Calculated properties

With TM, we obtain for the Ti(Sr)⁰ defect in O₆Sr₂TiZr in C2/m (30-atom supercell) a calculated max. energy gap near EF of 2.530 eV and a calculated gap between the highest occupied and lowest unoccupied levels of 0.000 eV.
Calculations on the V(S)⁰ defect (4-fold site) in Bi₂S₃ in P1̄ (30-atom supercell) with DFT-HSE06 yield a calculated max. energy gap near EF of 1.232 eV and a calculated gap between the highest occupied and lowest unoccupied levels of 1.232 eV. Measurements on undoped Bi2S3 (orthorhombic, Pnma) find a band gap of 1.3 eV.
Calculations on InGa3P2As2 in P3m1 with B3PW91 yield a calculated max. energy gap near EF of 1.719 eV and a calculated gap between the highest occupied and lowest unoccupied levels of 1.719 eV.
Calculations on Hf₂Se₈TiZr in P1 with HSE06+D3(BJ) yield a calculated max. energy gap near EF of 0.414 eV and a calculated gap between the highest occupied and lowest unoccupied levels of 0.414 eV.
With DFT (LDA), we obtain for BS₃Tl₃ in P2₁/m a calculated max. energy gap near EF of 0.832 eV and a calculated gap between the highest occupied and lowest unoccupied levels of 0.832 eV.
Calculations on Ca₂S₄Sn in Pbam with DFT-r2SCAN yield a calculated max. energy gap near EF of 1.137 eV and a calculated gap between the highest occupied and lowest unoccupied levels of 1.137 eV. Measurements on Ca2S4Sn (orthorhombic) find a band gap of 2.32 eV.
With DFT (LDA), we obtain for Bi substituting for Te (site 1 of 4) in HgZn3Te4 in Pm (1 in 16) a calculated max. energy gap near EF of 0.629 eV and a calculated gap between the highest occupied and lowest unoccupied levels of 0.000 eV.
Calculations on the Cs(K) defect in KNaO₆Ta₂ in Fm3̄m (1 of 4 replaced) with DFT-HSE06 yield a calculated max. energy gap near EF of 3.538 eV and a calculated gap between the highest occupied and lowest unoccupied levels of 3.538 eV.
Calculations on the V(O)⁰ defect (site 7 of 8) in GeO₅Sc₂ in C2/c (48-atom supercell) with HISS yield a calculated max. energy gap near EF of 4.428 eV and a calculated gap between the highest occupied and lowest unoccupied levels of 2.680 eV.
With HISS, we obtain for Sn substituting for In in Gd3InO6 in Cmc21 (1 in 4) a calculated max. energy gap near EF of 2.865 eV, a calculated gap between the highest occupied and lowest unoccupied levels of 1.329 eV and a maximum local spin moment of 6.942 μ_B.
Calculations on Fr₂MgS₂ in Ibam with DFT-HSE06 yield a calculated max. energy gap near EF of 3.141 eV and a calculated gap between the highest occupied and lowest unoccupied levels of 3.141 eV.
Calculations on the Hg(Ga) defect in wolframite-type GaO₄Ta (1 of 4 replaced) with DD-RSH-CAM yield a calculated max. energy gap near EF of 4.081 eV and a calculated gap between the highest occupied and lowest unoccupied levels of 0.000 eV. Experimentally, undoped GaO4Ta (P2/c) has a band gap of 4.61 eV (powder, diffuse reflectance).